DFT results

[r²SCAN] Nb10Ga3Sn3 in P1, neutral Ga monovacancy (next to 2 Ga and 8 Nb), 32-atom supercell: mean outward shift of the defect site's first shell of neighbours = -0.072 Å, largest shift of a host atom = 0.118 Å
[r2SCAN+SOC] Zr2S3(010) surface in C2/m, 21.4 Å thick layer: work function = 4.1 eV
[PBEsol] In3SnBi in C2/m, (110) surface, 8.3 Å film: work function = 3.9 eV
[MACE-MPA-0 (machine-learned potential)] ordered Hf0.25Ti0.25Zr0.5Se0.5Te1.5 in P1 (remark: doubtful: it includes the strain energy of another functional's geometry): formation energy = -0.9 eV per atom
[r²SCAN] U2PN2 in P-3m1: density of states within about 0.4 eV of the Fermi level = 0.862 states/eV per atom, spin polarisation near the Fermi level = 83.45 %, largest spin moment on one atom = 1.509 μB; vs experimental value: ordered moment 1.7 μB (for U, 4 K, neutron diffraction)
[HSE06@PBE] In2GaP2Sb in Cm: calculated band gap = 1.0 eV
[PET-OMAD-S (machine-learned potential)] ordered SnS1.75Te0.25 in Pm, neutral Sn monovacancy (site 4 of 4), vs. pure elements, 24 atoms/cell (remark: doubtful: it includes the strain energy of another functional's geometry): formation energy = 3.4 eV
[MACE-MPA-0 (machine-learned potential)] MgLa2FeSeS5 in P1: transverse speed of sound in a polycrystal = 1.843 km/s, elastic Debye temperature = 223.4 K